Relaxed structures from a DFT study of Cu on Hf's site in HfO2 (P21/c)

They can include metastable forms and reference structures, such as a clean host or a free molecule. Learned potentials proposed many of the starting structures, and made any amorphous part.

A periodic cell (CuHf23O48, charge +1), relaxed in HSE06 with forces of up to 0.42 eV/Å left:
72
Lattice="5.9776 -5.1817 -5.2301 5.9776 5.1817 -5.2301 3.3847 0 10.4407" pbc="T T T"
O 8.477 0.929 -7.018
Hf 10.241 -0.221 -6.819
Hf 7.344 -2.721 -6.375
Hf 7.322 2.408 -6.279
O 9.027 -1.691 -6.004
O 10.847 1.241 -5.323
O 11.357 -1.272 -5.089
O 6.194 -1.225 -5.138
O 6.191 4.013 -5.065
O 7.918 -3.303 -4.382
O 8.041 1.836 -4.317
Hf 9.883 2.633 -4.224
Hf 9.78 -2.364 -4.133
Hf 4.676 2.829 -4.08
Hf 6.885 0.213 -3.705
Hf 12.031 0.159 -3.717
O 8.646 -0.814 -3.452
O 5.234 -3.78 -2.651
O 5.312 1.256 -2.745
O 10.479 1.275 -2.72
O 10.929 -1.372 -2.504
O 5.836 -1.313 -2.536
O 5.617 3.686 -2.409
O 12.795 0.884 -1.865
O 7.664 -4.506 -1.84
O 7.615 0.821 -1.781
O 2.529 0.901 -1.793
Hf 14.463 -0.248 -1.567
Hf 4.248 -0.206 -1.529
Hf 9.341 -0.237 -1.539
Hf 6.418 -2.804 -1.18
Hf 6.451 2.365 -1.099
O 8.206 -1.832 -0.91
O 8.222 3.413 -0.836
O 2.993 -1.576 -0.6
O 4.866 1.239 -0.101
O 10.005 1.242 -0.122
O 5.426 -1.317 0.041
O 10.452 -1.272 0.107
O 7.221 -3.557 0.664
O 12.332 1.676 0.748
O 7.186 1.712 0.821
Cu 0.953 0.398 0.888
Hf 8.884 -2.4 1.048
Hf 8.922 2.765 1.068
Hf 6.008 0.214 1.495
Hf 11.107 0.221 1.524
O 7.682 -0.928 1.792
O 12.781 -0.88 1.802
O 7.767 4.28 1.791
O 1.888 -0.239 2.285
O 9.581 -3.839 2.451
O 4.407 1.297 2.496
O 9.528 1.329 2.49
O 4.725 -1.365 2.597
O 10.015 -1.304 2.701
O 10.067 3.836 2.731
O 6.705 0.822 3.403
Hf 8.463 -0.203 3.694
Hf 3.485 -0.231 3.806
Hf 5.614 -2.854 4.143
Hf 5.608 2.38 4.15
O 7.281 -1.719 4.416
O 7.317 3.451 4.415
O 9.171 -3.903 5.01
O 4.051 1.234 5.127
O 9.165 1.3 5.098
O 4.555 -1.272 5.333
O 6.358 1.699 6.029
Hf 8.065 -2.393 6.332
Hf 5.185 0.218 6.777
O 6.844 -0.955 7.103

A periodic cell (CuHf23O48, net moment 1 μB), relaxed in HSE06 with forces of up to 0.19 eV/Å left:
72
Lattice="5.9776 -5.1817 -5.2301 5.9776 5.1817 -5.2301 3.3847 0 10.4407" pbc="T T T"
O 8.493 0.901 -7.034
Hf 10.187 -0.252 -6.75
Hf 7.265 -2.846 -6.312
Hf 7.302 2.41 -6.31
O 8.992 -1.744 -5.989
O 10.831 1.276 -5.384
O 11.305 -1.269 -5.106
O 6.204 -1.208 -5.121
O 6.237 4.072 -5.032
O 7.95 -3.5 -4.382
O 8.034 1.744 -4.411
Hf 9.754 2.791 -4.175
Hf 9.712 -2.414 -4.125
Hf 6.863 0.223 -3.706
Hf 11.982 0.196 -3.72
O 8.58 -0.868 -3.42
O 5.43 -3.959 -2.812
O 10.405 1.327 -2.762
O 5.307 1.332 -2.729
O 5.775 -1.366 -2.519
O 10.893 -1.341 -2.502
O 5.796 3.82 -2.462
O 12.71 0.888 -1.86
O 7.615 -4.346 -1.838
O 2.507 0.872 -1.821
O 7.607 0.855 -1.805
Hf 4.212 -0.215 -1.544
Hf 9.334 -0.215 -1.538
Hf 14.465 -0.159 -1.524
Hf 6.428 -2.793 -1.124
Hf 6.444 2.365 -1.076
O 3.053 -1.72 -0.798
O 8.165 -1.749 -0.838
O 8.164 3.465 -0.805
O 4.868 1.246 -0.111
O 9.987 1.258 -0.128
O 5.371 -1.274 0.093
O 10.462 -1.254 0.11
O 7.199 -3.51 0.727
O 7.19 1.713 0.801
O 12.305 1.695 0.776
Hf 8.902 -2.384 1.066
Hf 8.898 2.818 1.092
Hf 6.006 0.219 1.508
Hf 11.114 0.215 1.528
O 7.705 -0.9 1.802
O 12.81 -0.9 1.844
O 2.595 -0.803 1.816
Cu 0.999 0.123 1.793
O 7.715 4.303 1.81
O 9.58 -3.866 2.421
O 4.443 1.323 2.496
O 9.558 1.336 2.487
O 4.867 -1.338 2.698
O 10.014 -1.34 2.721
O 10.032 3.855 2.735
O 6.759 0.895 3.382
Hf 3.4 -0.227 3.72
Hf 8.466 -0.207 3.692
Hf 5.576 -2.818 4.135
Hf 5.609 2.392 4.137
O 7.231 -1.655 4.427
O 7.326 3.502 4.435
O 8.976 -3.751 4.907
O 4.032 1.261 5.076
O 9.128 1.308 5.093
O 4.49 -1.256 5.338
O 6.352 1.73 6.006
Hf 8.074 -2.419 6.254
Hf 8.083 2.866 6.312
Hf 5.189 0.222 6.726
O 6.868 -0.897 7.031

A periodic cell (CuHf23O48, charge -1, net moment 2 μB), relaxed in HSE06 with forces of up to 0.27 eV/Å left:
72
Lattice="5.9776 -5.1817 -5.2301 5.9776 5.1817 -5.2301 3.3847 0 10.4407" pbc="T T T"
O 8.472 0.876 -7.023
Hf 10.204 -0.22 -6.768
Hf 7.278 -2.854 -6.295
Hf 7.288 2.415 -6.305
O 9.004 -1.741 -6.016
O 10.842 1.253 -5.354
O 11.311 -1.27 -5.117
O 6.215 -1.226 -5.111
O 6.218 3.992 -5.122
O 7.965 -3.509 -4.396
O 8.031 1.742 -4.415
Hf 9.754 2.813 -4.15
Hf 9.693 -2.416 -4.147
Hf 6.86 0.228 -3.707
Hf 11.972 0.204 -3.715
O 8.576 -0.866 -3.424
O 5.331 -3.88 -2.735
O 5.305 1.35 -2.734
O 10.397 1.333 -2.746
O 5.796 -1.338 -2.506
O 10.88 -1.34 -2.507
O 5.818 3.851 -2.495
O 7.643 -4.314 -1.784
O 2.508 0.862 -1.823
O 7.608 0.868 -1.809
O 12.705 0.87 -1.843
Hf 4.218 -0.22 -1.543
Hf 9.328 -0.217 -1.535
Hf 14.467 -0.182 -1.527
Hf 6.419 -2.813 -1.118
Hf 6.434 2.379 -1.089
O 3.056 -1.728 -0.81
O 8.157 -1.733 -0.824
O 8.161 3.459 -0.806
O 4.868 1.247 -0.12
O 9.981 1.256 -0.124
O 5.36 -1.263 0.103
O 10.463 -1.253 0.112
O 7.183 -3.479 0.772
O 7.184 1.717 0.795
O 12.291 1.712 0.795
Hf 8.9 -2.383 1.071
Hf 8.899 2.817 1.084
Hf 6.007 0.215 1.512
Hf 11.116 0.216 1.531
Cu 1.003 0.135 1.748
O 2.651 -0.855 1.828
O 7.722 -0.879 1.798
O 12.821 -0.883 1.818
O 7.713 4.306 1.8
O 9.579 -3.869 2.431
O 4.446 1.326 2.486
O 9.551 1.339 2.489
O 4.941 -1.342 2.719
O 10.018 -1.348 2.725
O 10.041 3.851 2.702
O 6.761 0.891 3.39
Hf 3.385 -0.233 3.695
Hf 8.466 -0.22 3.698
Hf 5.585 -2.813 4.136
Hf 5.594 2.386 4.129
O 7.252 -1.675 4.424
O 7.286 3.499 4.418
O 8.981 -3.784 4.934
O 4.027 1.262 5.08
O 9.118 1.28 5.093
O 4.49 -1.256 5.332
O 6.35 1.73 6.004
Hf 8.081 -2.43 6.286
Hf 8.085 2.873 6.288
Hf 5.186 0.221 6.721
O 6.879 -0.887 7.021

A periodic cell (CuHf23O48, charge -2, net moment 1 μB), relaxed in HSE06 with forces of up to 0.10 eV/Å left:
72
Lattice="5.9776 -5.1817 -5.2301 5.9776 5.1817 -5.2301 3.3847 0 10.4407" pbc="T T T"
O 8.432 0.826 -7.015
Hf 10.256 -0.19 -6.796
Hf 7.333 -2.793 -6.301
Hf 7.296 2.364 -6.316
O 9.032 -1.7 -6.044
O 10.842 1.243 -5.283
O 6.207 3.869 -5.155
O 6.225 -1.26 -5.115
O 11.353 -1.247 -5.092
O 8.057 -3.379 -4.423
O 8.032 1.742 -4.409
Hf 9.753 -2.361 -4.157
Hf 4.702 -2.448 -4.11
Hf 9.762 2.825 -4.135
Hf 6.869 0.207 -3.71
Hf 11.972 0.23 -3.688
O 8.615 -0.833 -3.421
O 5.297 1.276 -2.752
O 10.405 1.35 -2.702
O 5.127 -3.746 -2.595
O 5.835 -1.326 -2.514
O 10.901 -1.321 -2.482
O 5.663 3.725 -2.441
O 2.51 0.851 -1.801
O 7.605 0.866 -1.806
O 12.717 0.859 -1.788
O 7.608 -4.293 -1.635
Hf 4.237 -0.237 -1.547
Hf 9.323 -0.213 -1.518
Hf 14.45 -0.217 -1.531
Hf 6.42 -2.848 -1.106
Hf 6.416 2.374 -1.098
O 3.049 -1.744 -0.824
O 8.155 -1.708 -0.799
O 8.164 3.422 -0.832
O 4.866 1.254 -0.127
O 9.971 1.259 -0.109
O 10.466 -1.251 0.117
O 5.345 -1.243 0.101
O 7.165 1.735 0.827
O 12.278 1.733 0.805
O 7.141 -3.402 0.878
Cu 1.199 0.132 0.934
Hf 8.887 -2.379 1.079
Hf 8.892 2.814 1.07
Hf 5.988 0.213 1.529
Hf 11.116 0.222 1.527
O 2.669 -0.809 1.744
O 12.818 -0.855 1.768
O 7.731 -0.843 1.796
O 7.733 4.334 1.792
O 9.569 -3.857 2.473
O 9.529 1.345 2.489
O 4.448 1.358 2.495
O 4.941 -1.335 2.715
O 10.019 -1.339 2.719
O 10.043 3.846 2.704
O 6.739 0.859 3.43
Hf 3.253 -0.178 3.644
Hf 8.459 -0.229 3.702
Hf 5.568 -2.788 4.143
Hf 5.573 2.375 4.146
O 7.301 -1.739 4.402
O 7.286 3.462 4.409
O 9.134 -3.931 5.071
O 9.118 1.238 5.099
O 4.018 1.262 5.108
O 4.484 -1.252 5.332
O 6.328 1.726 6.036
Hf 8.063 2.839 6.329
Hf 5.158 0.208 6.732
O 6.879 -0.895 7.014

A periodic cell (CuHf23O48, charge -3), relaxed in HSE06 with forces of up to 0.17 eV/Å left:
72
Lattice="5.9776 -5.1817 -5.2301 5.9776 5.1817 -5.2301 3.3847 0 10.4407" pbc="T T T"
O 8.425 0.829 -7.014
Hf 10.249 -0.195 -6.795
Hf 7.311 -2.834 -6.27
Hf 7.294 2.381 -6.316
O 9.019 -1.687 -6.042
O 10.866 1.214 -5.287
O 6.155 3.867 -5.214
O 11.347 -1.267 -5.084
O 6.223 -1.233 -5.111
O 8.028 -3.363 -4.436
O 8.038 1.736 -4.421
Hf 9.721 -2.369 -4.166
Hf 4.707 -2.455 -4.112
Hf 9.795 2.797 -4.132
Hf 6.867 0.216 -3.714
Hf 11.971 0.216 -3.684
O 8.607 -0.835 -3.412
O 5.303 1.277 -2.757
O 10.395 1.339 -2.704
O 5.115 -3.738 -2.583
O 5.848 -1.322 -2.51
O 10.887 -1.323 -2.477
O 5.645 3.713 -2.433
O 2.538 0.875 -1.833
O 7.608 0.877 -1.805
O 12.692 0.859 -1.794
O 7.637 -4.288 -1.607
Hf 4.238 -0.245 -1.553
Hf 9.318 -0.213 -1.512
Hf 14.461 -0.191 -1.52
Hf 6.425 -2.86 -1.112
Hf 6.41 2.372 -1.088
O 3.059 -1.745 -0.818
O 8.154 -1.705 -0.792
O 8.137 3.434 -0.791
O 4.861 1.244 -0.128
O 9.962 1.262 -0.107
O 5.356 -1.25 0.102
O 10.461 -1.243 0.125
Cu 1.389 0.003 0.8
O 7.166 1.724 0.828
O 12.259 1.745 0.82
O 7.144 -3.407 0.888
Hf 8.892 -2.382 1.084
Hf 8.887 2.819 1.081
Hf 5.99 0.205 1.535
Hf 11.107 0.226 1.536
O 7.742 -0.841 1.799
O 12.81 -0.847 1.769
O 7.725 4.325 1.811
O 2.753 -0.94 1.868
O 9.58 -3.878 2.452
O 4.443 1.344 2.486
O 9.526 1.351 2.495
O 10.009 -1.352 2.727
O 5.036 -1.348 2.728
O 10.057 3.85 2.691
O 6.756 0.892 3.413
Hf 3.264 -0.2 3.663
Hf 8.46 -0.227 3.709
Hf 5.574 2.378 4.142
Hf 5.577 -2.786 4.15
O 7.25 -1.666 4.433
O 7.247 3.501 4.418
O 8.94 -3.767 4.942
O 4.037 1.278 5.114
O 9.115 1.251 5.097
O 4.465 -1.25 5.33
O 6.346 1.724 6.021
Hf 8.063 2.856 6.314
Hf 5.17 0.212 6.724
O 6.88 -0.891 7.021

A periodic cell (CuHf23O48, charge -1), relaxed in HSE06 with forces of up to 0.13 eV/Å left:
72
Lattice="5.9776 -5.1817 -5.2301 5.9776 5.1817 -5.2301 3.3847 0 10.4407" pbc="T T T"
O 8.43 0.814 -7.013
Hf 10.264 -0.184 -6.796
Hf 7.346 -2.77 -6.334
Hf 7.313 2.347 -6.324
O 9.035 -1.717 -6.022
O 10.829 1.259 -5.275
O 6.223 -1.281 -5.12
O 11.351 -1.242 -5.086
O 6.26 3.905 -5.099
O 8.042 -3.425 -4.396
O 8.033 1.744 -4.402
Hf 9.752 2.82 -4.161
Hf 4.682 -2.423 -4.084
Hf 9.794 -2.358 -4.141
Hf 4.679 2.828 -4.085
Hf 6.875 0.199 -3.706
Hf 11.978 0.24 -3.689
O 8.616 -0.857 -3.425
O 5.298 1.271 -2.744
O 10.414 1.351 -2.707
O 5.116 -3.741 -2.596
O 5.828 -1.316 -2.514
O 10.915 -1.324 -2.487
O 5.662 3.722 -2.432
O 2.502 0.848 -1.788
O 7.607 0.856 -1.81
O 12.73 0.854 -1.778
O 7.571 -4.309 -1.63
Hf 14.447 -0.235 -1.557
Hf 4.237 -0.227 -1.535
Hf 9.326 -0.216 -1.521
Hf 6.412 -2.834 -1.109
Hf 6.429 2.372 -1.099
O 8.181 3.418 -0.859
O 3.054 -1.755 -0.84
O 8.159 -1.716 -0.805
O 4.864 1.264 -0.118
O 9.976 1.258 -0.113
O 10.473 -1.254 0.109
O 5.342 -1.236 0.101
Cu 1.219 0.171 0.814
O 7.163 1.743 0.83
O 12.283 1.731 0.797
O 7.134 -3.39 0.879
Hf 8.879 -2.373 1.076
Hf 8.899 2.805 1.059
Hf 5.987 0.217 1.527
Hf 11.116 0.218 1.518
O 2.6 -0.713 1.648
O 12.818 -0.861 1.776
O 7.722 -0.84 1.8
O 7.743 4.338 1.78
O 9.56 -3.844 2.487
O 9.532 1.34 2.486
O 4.444 1.365 2.507
O 4.854 -1.324 2.689
O 10.023 -1.333 2.713
O 10.041 3.838 2.713
O 6.725 0.84 3.444
Hf 3.234 -0.143 3.649
Hf 8.457 -0.225 3.699
Hf 5.556 -2.783 4.138
Hf 5.58 2.375 4.159
O 7.321 -1.772 4.392
O 7.336 3.435 4.415
O 9.247 -4.012 5.124
O 9.128 1.247 5.102
O 4.01 1.258 5.113
O 4.494 -1.252 5.332
O 6.321 1.733 6.053
Hf 5.147 0.207 6.74
O 6.877 -0.887 7.014

A periodic cell (CuHf23O48, charge +3), relaxed in DD-RSH-CAM with forces of up to 0.12 eV/Å left:
72
Lattice="5.9776 -5.1817 -5.2301 5.9776 5.1817 -5.2301 3.3847 0 10.4407" pbc="T T T"
O 8.602 0.991 -7.134
Hf 10.256 -0.274 -6.785
Hf 7.38 -2.766 -6.315
O 9.005 -1.613 -5.937
O 10.876 1.262 -5.333
O 6.178 -1.294 -5.095
O 11.373 -1.252 -5.085
O 6.38 3.81 -5.119
O 8.241 -3.536 -4.551
O 8.122 1.621 -4.526
Hf 9.847 2.555 -4.155
Hf 9.843 -2.346 -4.11
Hf 4.646 2.76 -4.037
Cu 6.839 -4.072 -3.65
Hf 6.922 0.149 -3.706
Hf 12.076 0.161 -3.69
O 8.595 -0.958 -3.326
O 5.315 -3.852 -2.689
O 5.336 1.208 -2.738
O 10.52 1.293 -2.719
O 5.802 -1.333 -2.501
O 10.957 -1.32 -2.459
O 5.671 3.68 -2.439
O 7.699 -4.149 -2.077
O 7.705 0.945 -1.894
O 2.614 0.994 -1.89
O 12.845 0.975 -1.869
Hf 9.343 -0.232 -1.502
Hf 14.48 -0.165 -1.537
Hf 4.281 -0.103 -1.535
Hf 6.458 -2.762 -1.068
Hf 6.505 2.379 -1.09
O 8.133 3.59 -0.808
O 8.105 -1.629 -0.699
O 2.62 -1.324 -0.299
O 4.948 1.271 -0.1
O 10.01 1.273 -0.135
O 5.205 -1.329 0.048
O 10.467 -1.279 0.127
O 1.623 -0.925 0.619
O 7.291 -3.608 0.659
O 12.34 1.626 0.694
O 7.254 1.655 0.771
Hf 8.899 -2.377 1.109
Hf 8.918 2.794 1.073
Hf 6.003 0.235 1.522
Hf 11.149 0.183 1.5
O 7.565 -1.041 1.913
O 12.771 -0.979 1.869
O 7.746 4.249 1.894
O 9.605 -3.872 2.525
O 4.476 1.342 2.529
O 9.563 1.275 2.462
O 4.529 -1.297 2.621
O 9.99 -1.327 2.727
O 10.032 3.806 2.744
O 6.782 0.912 3.343
Hf 8.426 -0.259 3.705
Hf 3.356 -0.071 3.81
Hf 10.618 2.217 4.03
Hf 5.566 -2.809 4.158
Hf 5.669 2.399 4.164
O 7.431 3.498 4.53
O 7.172 -1.601 4.556
O 9.16 1.219 5.079
O 4.063 1.291 5.142
O 9.251 -3.885 5.221
O 4.49 -1.239 5.34
O 6.405 1.609 5.982
Hf 7.966 -2.353 6.335
Hf 5.173 0.194 6.796
O 6.736 -1.074 7.305

A periodic cell (CuHf23O48, charge +2, net moment 1 μB), relaxed in DD-RSH-CAM with forces of up to 0.25 eV/Å left:
72
Lattice="5.9776 -5.1817 -5.2301 5.9776 5.1817 -5.2301 3.3847 0 10.4407" pbc="T T T"
O 8.509 0.958 -7.055
Hf 10.247 -0.215 -6.837
Hf 7.367 -2.689 -6.384
Hf 7.333 2.409 -6.293
O 9.038 -1.666 -6.009
O 10.843 1.252 -5.338
O 11.345 -1.271 -5.109
O 6.18 -1.225 -5.124
O 6.147 4.006 -5.126
O 7.915 -3.327 -4.449
O 8.044 1.825 -4.341
Hf 9.876 2.61 -4.217
Hf 9.76 -2.365 -4.145
Hf 12.029 0.141 -3.735
Hf 6.881 0.222 -3.702
O 8.619 -0.837 -3.442
O 5.322 -3.773 -2.66
O 10.49 1.246 -2.734
O 5.314 1.286 -2.737
O 10.902 -1.386 -2.518
O 5.795 -1.271 -2.518
O 5.676 3.727 -2.439
O 7.776 -4.464 -1.889
O 12.817 0.894 -1.913
O 7.629 0.849 -1.805
O 2.528 0.929 -1.813
Hf 9.334 -0.239 -1.551
Hf 4.22 -0.175 -1.513
Hf 6.376 -2.717 -1.137
Hf 6.447 2.367 -1.106
O 8.187 -1.835 -0.909
O 8.216 3.468 -0.834
O 2.982 -1.552 -0.569
O 10.028 1.239 -0.134
O 4.878 1.251 -0.1
O 5.402 -1.31 0.058
O 10.425 -1.287 0.105
O 7.226 -3.598 0.616
O 12.363 1.642 0.731
O 7.208 1.684 0.784
Cu 0.852 0.379 0.885
Hf 8.868 -2.412 1.049
Hf 8.928 2.737 1.062
Hf 6.021 0.223 1.501
Hf 11.113 0.207 1.517
O 7.666 -0.958 1.81
O 12.786 -0.9 1.82
O 7.74 4.227 1.793
O 1.918 -0.122 2.384
O 9.58 -3.837 2.451
O 4.398 1.266 2.494
O 9.545 1.316 2.479
O 4.742 -1.397 2.611
O 10.009 -1.289 2.704
O 10.053 3.825 2.71
O 6.71 0.834 3.384
Hf 8.46 4.887 3.616
Hf 8.461 -0.2 3.694
Hf 3.59 -0.289 3.869
Hf 5.65 -2.89 4.141
Hf 5.6 2.382 4.147
O 7.28 -1.708 4.445
O 7.275 3.464 4.423
O 9.096 -3.854 4.953
O 4.074 1.221 5.142
O 9.179 1.304 5.09
O 4.582 -1.299 5.353
O 6.371 1.684 6.011
Hf 8.053 2.825 6.342
Hf 8.036 -2.354 6.353
Hf 5.186 0.232 6.789
O 6.818 -0.962 7.14

A periodic cell (CuHf23O48, net moment 1 μB), relaxed in DD-RSH-CAM:
72
Lattice="5.9776 -5.1817 -5.2301 5.9776 5.1817 -5.2301 3.3847 0 10.4407" pbc="T T T"
O 8.481 0.902 -7.051
Hf 10.18 -0.211 -6.765
Hf 7.297 2.415 -6.302
O 9 -1.726 -5.973
O 10.85 1.267 -5.374
O 11.325 -1.254 -5.106
O 6.232 -1.24 -5.117
O 6.197 4.016 -5.06
O 7.987 -3.621 -4.385
O 8.05 1.701 -4.436
Hf 9.833 -2.345 -4.136
Hf 9.742 2.814 -4.15
Hf 6.864 0.214 -3.711
Hf 12.007 0.234 -3.711
O 8.547 -0.959 -3.402
O 5.365 -3.925 -2.787
O 10.413 1.326 -2.755
O 5.323 1.333 -2.734
O 5.774 -1.361 -2.516
O 10.895 -1.326 -2.516
O 5.809 3.842 -2.473
O 12.731 0.911 -1.861
O 7.61 -4.339 -1.816
O 2.504 0.887 -1.789
O 7.628 0.866 -1.834
Hf 4.212 -0.224 -1.544
Hf 9.333 -0.217 -1.536
Hf 14.468 -0.168 -1.506
Hf 6.424 -2.817 -1.126
Hf 6.462 2.359 -1.091
O 3.04 -1.712 -0.784
O 8.148 -1.723 -0.818
O 8.156 3.465 -0.788
O 4.864 1.264 -0.121
O 9.994 1.261 -0.132
O 5.347 -1.258 0.098
O 10.454 -1.248 0.098
O 7.193 -3.478 0.749
O 7.186 1.706 0.78
O 12.312 1.694 0.761
Hf 8.891 -2.376 1.044
Hf 8.89 2.82 1.095
Hf 6.009 0.206 1.509
Hf 11.12 0.23 1.514
O 2.592 -0.89 1.848
O 7.711 -0.889 1.814
O 12.802 -0.906 1.848
Cu 0.917 0.008 1.837
O 7.717 4.306 1.829
O 9.597 -3.846 2.411
O 4.455 1.339 2.475
O 9.562 1.342 2.482
O 4.908 -1.329 2.718
O 10.008 -1.322 2.703
O 10.026 3.867 2.738
O 6.766 0.907 3.373
Hf 3.365 -0.222 3.693
Hf 8.452 -0.199 3.692
Hf 10.638 -2.789 4.047
Hf 5.58 -2.8 4.134
Hf 5.6 2.386 4.137
O 7.243 -1.646 4.447
O 7.284 3.514 4.444
O 9.031 -3.74 4.906
O 4.036 1.264 5.068
O 9.128 1.285 5.093
O 4.474 -1.255 5.347
O 6.347 1.713 5.997
Hf 8.07 -2.428 6.272
Hf 8.066 2.859 6.298
Hf 5.178 0.211 6.725
O 6.86 -0.894 7.047

A periodic cell (CuHf23O48, charge -1, net moment 2 μB), relaxed in DD-RSH-CAM:
72
Lattice="5.9776 -5.1817 -5.2301 5.9776 5.1817 -5.2301 3.3847 0 10.4407" pbc="T T T"
O 8.487 0.892 -7.043
Hf 10.205 -0.218 -6.766
Hf 7.279 -2.855 -6.292
Hf 7.297 2.417 -6.307
O 8.995 -1.732 -5.998
O 10.852 1.259 -5.366
O 11.301 -1.273 -5.115
O 6.203 -1.226 -5.105
O 6.21 4.001 -5.113
O 7.961 -3.543 -4.403
O 8.042 1.724 -4.434
Hf 9.677 -2.429 -4.146
Hf 9.744 2.817 -4.146
Hf 6.863 0.226 -3.706
Hf 11.973 0.199 -3.718
O 8.564 -0.885 -3.406
O 5.364 -3.887 -2.754
O 10.406 1.329 -2.753
O 5.318 1.356 -2.738
O 5.782 -1.333 -2.498
O 10.871 -1.339 -2.499
O 5.826 3.87 -2.493
O 12.712 0.886 -1.862
O 7.641 -4.317 -1.816
O 2.515 0.877 -1.838
O 7.616 0.881 -1.824
Hf 4.213 -0.215 -1.542
Hf 9.324 -0.214 -1.535
Hf 14.462 -0.177 -1.529
Hf 6.428 -2.815 -1.12
Hf 6.439 2.389 -1.09
O 3.05 -1.714 -0.792
O 8.151 -1.723 -0.81
O 8.157 3.469 -0.786
O 4.877 1.252 -0.127
O 9.994 1.256 -0.127
O 5.352 -1.268 0.106
O 10.451 -1.257 0.117
O 7.192 -3.496 0.755
O 7.194 1.704 0.777
O 12.3 1.696 0.776
Hf 8.895 -2.388 1.069
Hf 8.896 2.815 1.085
Hf 6.014 0.216 1.507
Hf 11.118 0.212 1.533
O 7.713 -0.894 1.814
O 12.819 -0.895 1.837
Cu 1.02 0.146 1.775
O 7.702 4.288 1.819
O 2.611 -0.881 1.85
O 9.589 -3.871 2.424
O 4.457 1.317 2.479
O 9.562 1.335 2.484
O 4.92 -1.338 2.722
O 10.006 -1.343 2.731
O 10.03 3.854 2.71
O 6.77 0.905 3.371
Hf 3.379 -0.228 3.694
Hf 8.463 -0.217 3.698
Hf 5.586 -2.812 4.135
Hf 5.599 2.387 4.132
O 7.243 -1.662 4.439
O 7.282 3.515 4.436
O 8.981 -3.774 4.922
O 4.041 1.264 5.078
O 9.132 1.289 5.088
O 4.48 -1.258 5.335
O 6.359 1.719 5.99
Hf 8.078 -2.433 6.284
Hf 8.086 2.876 6.289
Hf 5.19 0.22 6.719
O 6.87 -0.9 7.039

A periodic cell (CuHf23O48, charge -2, net moment 1 μB), relaxed in DD-RSH-CAM with forces of up to 0.12 eV/Å left:
72
Lattice="5.9776 -5.1817 -5.2301 5.9776 5.1817 -5.2301 3.3847 0 10.4407" pbc="T T T"
O 8.438 0.84 -7.032
Hf 10.249 -0.185 -6.795
Hf 7.336 -2.793 -6.304
Hf 7.298 2.369 -6.314
O 9.027 -1.689 -6.036
O 10.856 1.244 -5.289
O 6.2 3.868 -5.152
O 6.217 -1.266 -5.113
O 11.344 -1.25 -5.091
O 8.073 -3.394 -4.447
O 8.038 1.728 -4.423
Hf 9.75 -2.362 -4.16
Hf 4.698 -2.449 -4.109
Hf 9.758 2.822 -4.137
Hf 6.871 0.204 -3.709
Hf 11.973 0.227 -3.691
O 8.606 -0.846 -3.409
O 5.306 1.273 -2.755
O 10.415 1.348 -2.708
O 5.14 -3.751 -2.6
O 5.824 -1.322 -2.511
O 10.891 -1.318 -2.477
O 5.647 3.719 -2.436
O 2.51 0.855 -1.809
O 7.611 0.878 -1.82
O 12.724 0.871 -1.803
O 7.618 -4.277 -1.653
Hf 4.232 -0.236 -1.548
Hf 9.32 -0.21 -1.52
Hf 14.45 -0.212 -1.533
Hf 6.423 -2.842 -1.106
Hf 6.418 2.375 -1.095
O 3.038 -1.728 -0.807
O 8.148 -1.696 -0.787
O 8.156 3.435 -0.818
O 4.876 1.255 -0.132
O 9.982 1.262 -0.114
O 10.458 -1.251 0.119
O 5.333 -1.242 0.106
O 7.174 1.724 0.813
O 12.288 1.721 0.788
O 7.15 -3.413 0.863
Cu 1.188 0.127 0.982
Hf 8.885 -2.379 1.077
Hf 8.889 2.813 1.07
Hf 5.994 0.212 1.527
Hf 11.117 0.221 1.527
O 7.724 -0.854 1.81
O 12.813 -0.862 1.777
O 2.659 -0.836 1.771
O 7.725 4.324 1.805
O 9.576 -3.855 2.465
O 9.539 1.345 2.486
O 4.457 1.354 2.489
O 4.94 -1.333 2.717
O 10.01 -1.334 2.722
O 10.032 3.847 2.707
O 6.747 0.871 3.416
Hf 3.252 -0.179 3.644
Hf 8.456 -0.225 3.7
Hf 5.571 -2.784 4.142
Hf 5.576 2.377 4.146
O 7.295 -1.727 4.415
O 7.279 3.476 4.423
O 9.147 -3.93 5.066
O 9.129 1.237 5.094
O 4.029 1.267 5.105
O 4.477 -1.257 5.338
O 6.334 1.715 6.023
Hf 8.059 2.834 6.327
Hf 5.157 0.206 6.734
O 6.871 -0.904 7.026
